Simulation summary

## TiNbCo4Al2 (Pmm2), +2% uniaxial strain along [001]
PBEsol results
density of states within about 0.2 eV of the Fermi level: 0.974 states/eV per atom
energy relative to the unstrained cell: 2.122 meV/atom
uniaxial stress, positive in tension: 2.636 GPa

## SiO₂ (silicon(IV) oxide) (Fd-3m, cubic), +1.2% uniaxial strain along [001]
HSE06@PBE results
theoretical smallest direct gap: 7.199 eV
lab value: unstrained SiO2 (P42/mnm): optical gap 8.75 eV (single crystal, 290 K, optical absorption threshold)

## Na2HfWO6 (C2)
PBE results
volume: 14.1 Å³ per atom

## Ni₆SbS₂ (I4mm, tetragonal)
WC results
volume: 13.1 Å³ per atom

## Ga₂Ni₂Ce (I4/mmm, tetragonal)
r2SCAN results
remark: doubtful
magnetic moment: 0.21 μB per atom

## W3MoSe8 (Imm2), -1.6% biaxial strain in the (010) plane
PBE results
theoretical smallest direct gap: 1.097 eV

## Al (aluminium) (I4₁/amd, tetragonal)
LDA results
volume: 18.5 Å³ per atom
lab value: Al (Fm-3m): volume 16.41 Å³/atom (diffraction)

## P-aurous bromide, -1.6% biaxial strain in the (001) plane
rev-vdW-DF2 results
theoretical band gap: 1.04 eV